Simulation summary

compound; space group; system; functional; remark; result; observed
PdTe2; P-3m1; -; r2SCAN+D3(BJ); -; "elastic stiffness constant C33 73.22 GPa; elastic stiffness constant C44 25.05 GPa; ν_VRH 0.303; speed of sound (longitudinal, polycrystalline) 3.508 km s⁻¹; polycrystalline transverse sound velocity 1.863 km s⁻¹; Debye temperature from elastic constants 213.9 K"; Debye temperature 212 K (layered transition metal dichalcogenide, single crystal, calorimetric, relaxation calorimetry)
AlMo2Nb; P4/mmm; -; HSE06 hybrid DFT; -; "elastic stiffness constant C33 248.1 GPa; elastic stiffness constant C44 131.4 GPa; max. Γ phonon freq. (computed cell) 346.7 cm⁻¹; ν_VRH 0.348; speed of sound (longitudinal, polycrystalline) 6.118 km s⁻¹; polycrystalline transverse sound velocity 2.952 km s⁻¹"; -
Sn2Ca2AsP; P4mm; -; DFT (PBEsol); -; "elastic stiffness constant C33 102.3 GPa; elastic stiffness constant C44 21.78 GPa; ν_VRH 0.259; speed of sound (longitudinal, polycrystalline) 4.325 km s⁻¹; polycrystalline transverse sound velocity 2.465 km s⁻¹; Debye temperature from elastic constants 276.7 K"; -
ZnAuPt2; P4/mmm; -; DFT (PBEsol); -; "elastic stiffness constant C33 264.0 GPa; elastic stiffness constant C44 82.89 GPa; max. Γ phonon freq. (computed cell) 188.3 cm⁻¹; ν_VRH 0.371; speed of sound (longitudinal, polycrystalline) 4.056 km s⁻¹; polycrystalline transverse sound velocity 1.838 km s⁻¹"; -
wurtzite ZnS; P63mc; -; DFT (PBEsol); -; "elastic stiffness constant C33 148.1 GPa; elastic stiffness constant C44 28.32 GPa; ν_VRH 0.312; speed of sound (longitudinal, polycrystalline) 5.423 km s⁻¹; polycrystalline transverse sound velocity 2.835 km s⁻¹; Debye temperature from elastic constants 352.3 K"; "C33 138 GPa (single crystal, ultrasonic), C44 28 GPa (single crystal, ultrasonic), Poisson's ratio 0.31 (single crystal); ZnS (F-43m): transverse speed of sound 2.776 km/s (295 K, Voigt-Reuss-Hill average of measured elastic constants), Debye temperature 339 K (calorimetric, low-temperature heat capacity); ZnS (sphalerite, F-43m): longitudinal speed of sound 5.38 km/s (isotropic polycrystal average)"
Ga2TiCd; P4/mmm; -; HSE06 hybrid DFT; -; "elastic stiffness constant C33 190.4 GPa; elastic stiffness constant C44 41.28 GPa; ν_VRH 0.276; speed of sound (longitudinal, polycrystalline) 4.827 km s⁻¹; polycrystalline transverse sound velocity 2.683 km s⁻¹; Debye temperature from elastic constants 347.6 K"; -
Sr3MgSe4; P4/mmm; -; DFT (PBEsol); -; "elastic stiffness constant C33 110.1 GPa; elastic stiffness constant C44 22.30 GPa; max. Γ phonon freq. (computed cell) 217.4 cm⁻¹; ν_VRH 0.241; speed of sound (longitudinal, polycrystalline) 4.409 km s⁻¹; polycrystalline transverse sound velocity 2.576 km s⁻¹"; -
CdNb2Zr; P42/mmc; -; DFT (PBEsol); -; "elastic stiffness constant C33 236.0 GPa; elastic stiffness constant C44 13.21 GPa; max. Γ phonon freq. (computed cell) 236.3 cm⁻¹; ν_VRH 0.383"; -
CuNiNa2As2; P-6m2; -; r2SCAN meta-GGA; -; "elastic stiffness constant C33 43.80 GPa; elastic stiffness constant C44 16.00 GPa; ν_VRH 0.297; speed of sound (longitudinal, polycrystalline) 4.273 km s⁻¹; polycrystalline transverse sound velocity 2.295 km s⁻¹; Debye temperature from elastic constants 281.5 K"; -
TaLiO2; P63/mmc; -; DFT (PBEsol); -; "elastic stiffness constant C33 257.7 GPa; elastic stiffness constant C44 65.61 GPa; max. Γ phonon freq. (computed cell) 679.9 cm⁻¹; ν_VRH 0.227; speed of sound (longitudinal, polycrystalline) 5.810 km s⁻¹; polycrystalline transverse sound velocity 3.453 km s⁻¹"; -
SnPdCu; I4/mmm; -; DFT (PBEsol); -; "elastic stiffness constant C33 177.1 GPa; elastic stiffness constant C44 44.14 GPa; max. Γ phonon freq. (computed cell) 209.4 cm⁻¹; ν_VRH 0.370; speed of sound (longitudinal, polycrystalline) 4.335 km s⁻¹; polycrystalline transverse sound velocity 1.971 km s⁻¹"; -
RhCo2Ti; P4/mmm; -; r2SCAN meta-GGA; -; "elastic stiffness constant C33 348.4 GPa; elastic stiffness constant C44 173.8 GPa; max. Γ phonon freq. (computed cell) 265.2 cm⁻¹; ν_VRH 0.275; speed of sound (longitudinal, polycrystalline) 6.681 km s⁻¹; polycrystalline transverse sound velocity 3.721 km s⁻¹"; -
MgYCuAs2; P3m1; -; r2SCAN meta-GGA; doubtful; "elastic stiffness constant C33 95.94 GPa; ν_VRH 0.241; speed of sound (longitudinal, polycrystalline) 4.971 km s⁻¹"; -
B8 AlP; -; -; r2SCAN meta-GGA; -; "elastic stiffness constant C33 226.6 GPa; elastic stiffness constant C44 41.42 GPa; ν_VRH 0.290; speed of sound (longitudinal, polycrystalline) 7.900 km s⁻¹; polycrystalline transverse sound velocity 4.293 km s⁻¹; Debye temperature from elastic constants 566.0 K"; AlP (F-43m): Debye temperature 687 K (300 K)
Ti2Si; P4/nmm; -; DFT (PBEsol); -; "elastic stiffness constant C33 311.7 GPa; elastic stiffness constant C44 80.97 GPa; ν_VRH 0.344"; -
SiGeS4; P-3m1; m/n superlattice, m = 1, n = 1; rVV10; -; "elastic stiffness constant C33 36.94 GPa; elastic stiffness constant C44 9.63 GPa; ν_VRH 0.247"; -
Al2NbTi; P4/mmm; m/n superlattice, m = 1, n = 1; r2SCAN meta-GGA; -; "elastic stiffness constant C33 209.9 GPa; elastic stiffness constant C44 123.4 GPa; ν_VRH 0.271; speed of sound (longitudinal, polycrystalline) 6.907 km s⁻¹; polycrystalline transverse sound velocity 3.872 km s⁻¹; Debye temperature from elastic constants 505.3 K"; -
BaCsSb; P63/mmc; -; vdW-DF-C09; -; "elastic stiffness constant C33 46.44 GPa; elastic stiffness constant C44 19.01 GPa; max. Γ phonon freq. (computed cell) 104.3 cm⁻¹; ν_VRH 0.224; speed of sound (longitudinal, polycrystalline) 3.034 km s⁻¹; polycrystalline transverse sound velocity 1.810 km s⁻¹"; -
wurtzite MgS; P63mc; -; r2SCAN meta-GGA; -; "elastic stiffness constant C33 87.55 GPa; elastic stiffness constant C44 20.01 GPa; ν_VRH 0.343; speed of sound (longitudinal, polycrystalline) 6.519 km s⁻¹; polycrystalline transverse sound velocity 3.184 km s⁻¹; Debye temperature from elastic constants 376.2 K"; -
PtNiO4; P-3m1; m/n superlattice, m = 1, n = 1; rVV10; -; "elastic stiffness constant C33 54.17 GPa; elastic stiffness constant C44 17.43 GPa; ν_VRH 0.262"; -
Al2TiCd; P4/mmm; -; r2SCAN meta-GGA; -; "elastic stiffness constant C33 191.3 GPa; elastic stiffness constant C44 68.72 GPa; ν_VRH 0.227; speed of sound (longitudinal, polycrystalline) 6.151 km s⁻¹; polycrystalline transverse sound velocity 3.657 km s⁻¹; Debye temperature from elastic constants 471.0 K"; -
Ir2CoSi2; P-3m1; -; HSE06 hybrid DFT; -; "elastic stiffness constant C33 473.2 GPa; elastic stiffness constant C44 138.7 GPa; max. Γ phonon freq. (computed cell) 394.9 cm⁻¹; ν_VRH 0.293; speed of sound (longitudinal, polycrystalline) 5.695 km s⁻¹; polycrystalline transverse sound velocity 3.084 km s⁻¹"; -
Pd2Mo; I4/mmm; -; DFT (PBEsol); -; "elastic stiffness constant C33 350.6 GPa; elastic stiffness constant C44 126.3 GPa; ν_VRH 0.302; speed of sound (longitudinal, polycrystalline) 5.664 km s⁻¹; polycrystalline transverse sound velocity 3.018 km s⁻¹; Debye temperature from elastic constants 410.5 K"; -
CuAu-ordered InCuS2; P-4m2; -; r2SCAN meta-GGA; -; "elastic stiffness constant C33 94.47 GPa; elastic stiffness constant C44 36.71 GPa; ν_VRH 0.337; speed of sound (longitudinal, polycrystalline) 4.826 km s⁻¹; polycrystalline transverse sound velocity 2.393 km s⁻¹; Debye temperature from elastic constants 288.8 K"; InCuS2 (roquesite, I-42d): Debye temperature 273 K (extrapolated to 0 K)
PtTaSe4; P-3m1; m/n superlattice, m = 1, n = 1; optB88-vdW; -; "elastic stiffness constant C33 42.14 GPa; elastic stiffness constant C44 12.66 GPa; ν_VRH 0.268"; -
NbTaS4; R3m; m/n superlattice, m = 1, n = 1; HSE06+D3(BJ); -; "elastic stiffness constant C33 81.29 GPa; elastic stiffness constant C44 27.00 GPa; ν_VRH 0.199"; -
NaLaNiCuAs2; P-6m2; 2 + 2 superlattice; HSE06 hybrid DFT; -; "elastic stiffness constant C33 51.29 GPa; elastic stiffness constant C44 28.18 GPa; ν_VRH 0.237; speed of sound (longitudinal, polycrystalline) 4.079 km s⁻¹; polycrystalline transverse sound velocity 2.395 km s⁻¹; Debye temperature from elastic constants 289.2 K"; -
hexagonal close-packed Al; -; -; DFT-LDA; -; "elastic stiffness constant C33 124.2 GPa; elastic stiffness constant C44 13.66 GPa; ν_VRH 0.373; speed of sound (longitudinal, polycrystalline) 6.273 km s⁻¹; polycrystalline transverse sound velocity 2.820 km s⁻¹; Debye temperature from elastic constants 375.4 K"; Al (Fm-3m): Poisson's ratio 0.346 (300 K), longitudinal speed of sound 6350 m/s, or 6.35 km/s (ultrasonic), transverse speed of sound 3.1 km/s (273 K), Debye temperature 398 K (representative value)
Ca2MgH6; P-3m1; -; DFT (PBEsol); -; "elastic stiffness constant C33 110.9 GPa; elastic stiffness constant C44 49.39 GPa; max. Γ phonon freq. (computed cell) 1365 cm⁻¹; ν_VRH 0.179; speed of sound (longitudinal, polycrystalline) 7.499 km s⁻¹; polycrystalline transverse sound velocity 4.687 km s⁻¹"; -
GaYGe2; P4/mmm; -; HSE06 hybrid DFT; -; "elastic stiffness constant C33 106.9 GPa; elastic stiffness constant C44 41.92 GPa; ν_VRH 0.300; speed of sound (longitudinal, polycrystalline) 4.404 km s⁻¹; polycrystalline transverse sound velocity 2.352 km s⁻¹; Debye temperature from elastic constants 290.1 K"; -
Mo2C; P-3m1; -; DFT (PBEsol); -; "elastic stiffness constant C33 495.9 GPa; elastic stiffness constant C44 140.1 GPa; ν_VRH 0.274; speed of sound (longitudinal, polycrystalline) 7.326 km s⁻¹; polycrystalline transverse sound velocity 4.086 km s⁻¹; Debye temperature from elastic constants 587.3 K"; "Mo2C (Pbcn): Poisson's ratio 0.264 (ultrasonic pulse-echo), longitudinal speed of sound 6.906 km/s (polycrystal, ultrasonic pulse-echo), transverse speed of sound 3.905 km/s (polycrystal, ultrasonic pulse-echo); MoC0.5 (alloy, β): Debye temperature 492 K (calorimetric, computed per mole of metal atoms only, low-temperature specific heat)"
NbHfSeSTe2; P3m1; m/n superlattice, m = 2, n = 2; r2SCAN+rVV10; -; "elastic stiffness constant C33 39.77 GPa; elastic stiffness constant C44 12.91 GPa; ν_VRH 0.218"; -